At the DFT (LDA) level, WMo2ReS8 (space group P-6m2, #187) (biaxial ε_∥ = +2.4%, (0001) plane) shows a density of states within about 0.4 eV of the Fermi level of 0.261 states/eV per atom.

According to DFT (PBE), Y2Sc2Al3N7 (space group R-3m, #166) has a lattice constant a of 3.164 Å, a lattice constant c of 53.87 Å, a density of 4.765 g/cm³, a mean distance to the nearest neighbour of 2.204 Å, a shortest distance from Y to its first shell of neighbours of 2.346 Å and a longest distance from Y to its first shell of neighbours of 2.353 Å.

According to DFT (r2SCAN), In3Ga2AlSb6 (space group Cm) has a mean distance from the Sb site to its 4 nearest neighbours of 2.752 Å.

According to DFT (r2SCAN), rock-salt InN has a bulk modulus of 186 GPa. Measurements on it find a bulk modulus of 170 GPa.

According to PET-OMat-S (machine-learned potential), YbNiSb (space group F-43m) has a shear modulus (Hill average) of 61.17 GPa, a Young's modulus (Hill average) of 151.1 GPa, an elastic constant C11 of 188.4 GPa, an elastic constant C12 of 48.14 GPa, an elastic constant C44 of 55.83 GPa and a Poisson's ratio (Hill average) of 0.235.

According to DFT (PBE), PbSb2O6-type SrSb2O6 has a hole mass (harmonic mean over directions) of 3.696 m_e.

At the GLLB-SC level, zinc-blende GeC (space group F-43m) (-2.25% biaxial strain in the (110) plane, other dimensions held) shows a calculated band gap of 2.37 eV.

According to PBE+D3(BJ), ordered Mg0.25Zn0.75S0.5Se0.5 (space group P3m1, #156) (under 8 GPa) has a calculated smallest direct gap of 2.167 eV.